First-principles data

- NiFe intermetallic in P4mm, initial space group Cmm2: EAM (force field) cell volume per atom 11 Å³/atom [measured: NiFe (P4/mmm): volume = 11.49 Å³/atom (diffraction)]
- GaAl3N4 in P3m1: DFT (r2SCAN) cell volume per atom 11 Å³/atom